Simulation summary

1. Fe₃Co₂(001) surface (I4/mmm, tetragonal), film 7.0 angstroms in thickness: PBEsol average nearest-neighbor distance ⟨d_NN⟩ 2.398 angstrom, slab thickness between the outermost nuclei 5.514 angstrom, smallest interatomic separation 2.389 angstrom
2. NbWS₂Se₂ (Cm, monoclinic), nanosheet, thickness 1 layer: LDA density of states within about 0.2 eV of the Fermi energy 0.570 states/eV per atom
3. SrHfRu4Si4 (C2/m), (010) surface, 6.2 Å film: PBEsol average nearest-neighbor distance ⟨d_NN⟩ 2.469 angstrom, slab thickness between the outermost nuclei 4.867 angstrom, smallest interatomic separation 2.298 angstrom
4. L12 ScAl3 (Pm-3m), (111) surface, 14.1 Å film: r2SCAN density of states within about 0.2 eV of the Fermi energy 0.371 states/eV per atom
5. orthorhombic lanthanum orthotantalate(010) surface, film 7.3 angstroms in thickness: HSE06@PBE E_vac − E_CBM 2.36 eV
6. ZrTi₃N₄ (P4/mmm, tetragonal): PBEsol density of states within about 0.2 eV of the Fermi energy 0.406 states/eV per atom
7. AlB2-type zirconium boride, neutral Bᵢ, 24-atom simulation cell, B-rich chemical potentials: LDA (remark: doubtful: it includes the strain energy of another functional's geometry) formation enthalpy 5.52 eV
8. silver monochloride(10-10) surface (P6₃mc, hexagonal), film 3.6 angstroms in thickness: PBEsol E_vac − E_CBM 3.79 eV [measured: AgCl (Fm-3m): electron affinity 3 eV]
9. BiSbTe₃ (C2/m, monoclinic), nanosheet, thickness 1 layer: PBE+D3 energy of cleavage 0.39 J m-2
10. FeCo₂(0001) surface (P-3m1, trigonal), film 12.3 angstroms in thickness: PBE density of states within about 0.2 eV of the Fermi energy 1.271 states/eV per atom, spin polarization ratio near the Fermi energy -72.98 %, largest local spin magnetic moment μ_spin 2.537 Bohr magnetons
11. TiIrSi2 (Pmc21), (010) surface, 9.3 Å film: PBE average nearest-neighbor distance ⟨d_NN⟩ 2.406 angstrom, slab thickness between the outermost nuclei 8.814 angstrom, smallest interatomic separation 2.321 angstrom
12. Ge₂SiN₄ (I-42d, tetragonal), neutral Va_{Si}, periodic cell with 28 atoms: HSE06@PBE computed largest gap near E_F 1.368 eV, computed gap between the highest occupied and lowest unoccupied levels 1.332 eV, net spin magnetic moment per cell 4 Bohr magnetons, largest local spin magnetic moment μ_spin 0.261 Bohr magnetons
13. TaWTe₄ (P-6m2, hexagonal), neutral Va_{Te} (next to 3 W), supercell size: 24 atoms, reference: pure elements: rev-vdW-DF2 formation enthalpy 3.07 eV
14. GaAl₂P₃ (P3m1, trigonal): PET-MAD-S 1.6+D3(BJ) (machine-learned potential) volume per atom 20.1 Å³ per atom
15. ZrTiC₂ (R-3m, rhombohedral): WC density of states within about 0.4 eV of the Fermi energy 0.171 states/eV per atom
16. germanium(IV) oxide (P6₃22, hexagonal): MACE-MPA-0 (machine-learned potential) formation energy per atom -1.76 eV atom⁻¹ [measured: GeO2 (phase not stated): formation enthalpy -128.6 kcal/mol, or -1.859 eV/atom (298 K)]
17. CaCo2As2, (101) film, about 11 Å thick (on the ordered crystal's own axes): rVV10 work function φ 4.67 eV
18. molybdenum(IV) selenide, Nb_{Mo} in a sheet, 8.33% Nb-doped: PBEsol out-of-plane distance between the outermost atoms 3.367 angstrom, doped-site bond distance d_avg, averaged over the 6 nearest neighbours 2.560 angstrom, change in the in-plane area per atom 0.541 %
19. hexagonal LaCl3 (P63/m): PBEsol computed smallest direct gap 3.903 eV [measured: optical gap 6.53 eV (10 K, luminescence excitation spectrum)]
20. lithium zinc thiophosphate(100) surface (I-4, tetragonal), film 5.7 angstroms in thickness: PBE E_vac − E_CBM 3.36 eV
21. zinc-blende SiGe (F-43m): GFN1-xTB (tight binding) v_L (polycrystal) 5.963 km s⁻¹, transverse sound velocity v_t of the polycrystalline aggregate 3.290 km s⁻¹, Debye temperature Θ_D from the average sound velocity 383.0 K
22. Hf₃ZrAl₁₂ (Amm2, orthorhombic): SevenNet-0 (machine-learned potential) B_0 102 GPa
23. Pt₃Zn₃Sn₂ (Pmm2, orthorhombic): optB88-vdW density of states within about 0.4 eV of the Fermi energy 0.341 states/eV per atom
24. dolomite CaMgC₂O₆: r2SCAN unit-cell parameter a 4.817 angstrom, c lattice constant 15.90 angstrom [measured: a = 4.808, c = 16.01 Å (dolomite, hexagonal axes)]